{"formula": "potassium trihydrogen selenite", "sg": "Pbcn, no. 60", "expt.": "formation enthalpy -1329.1 kJ/mol (polycrystal, 298.15 K, solution calorimetry)", "xc": "HSE", "formation energy [eV/atom]": -1.05}
{"formula": "crednerite CuMnO2", "xc": "PBE0", "formation energy [eV/atom]": -1.43}
{"formula": "orthorhombic bismuth tungstate", "sg": "Pca2_1, no. 29", "expt.": "formation enthalpy -1441 kJ/mol (oxide-melt solution calorimetry)", "xc": "LDA", "formation energy [eV/atom]": -2.01}
{"formula": "KS4SiYb", "sg": "P2_1, no. 4", "xc": "SCAN", "formation energy [eV/atom]": -1.49}